Computed values

[HSE06+D3] SiSe2 (Ibam), at 8 GPa (remark: without LO-TO splitting): highest zone-center phonon frequency = 539 cm-1; vs lab value: SiSe2 (bulk chain structure of edge-sharing tetrahedra, Ibam) at ambient pressure: highest zone-centre phonon = 515 cm⁻¹ (Raman)
[GW (G₀W₀@r²SCAN)] K₂CuIrH₆ (P-3m1, no. 164), (0001) plane strained biaxially by -0.5%: theoretical band gap = 3.32 eV
[DFT-HSE06] LaTi2CoIr (Cmcm): transverse speed of sound in a polycrystal = 1.724 km/s, elastic Debye temperature = 219.4 K
[rVV10] HfTiNbIn (P4mm, no. 99) (remark: doubtful: it includes the strain energy of another functional's geometry): formation energy = -0.10 eV/atom
[DFT (LDA)] AlIn₃O₄F₄ (P3m1, no. 156): volume = 13.9 Å³/atom
[DFT (LDA)] Ga3AlSb2As2 (Fmm2): formation energy = -0.24 eV/atom
[vdW-DF-cx] CdHg₄SSeTe₃ (Cm, no. 8): volume = 30.9 Å³/atom
[DFT (LDA)] AlBP₂ (P3m1, no. 156), at a pressure of 6 GPa: volume = 14.7 Å³/atom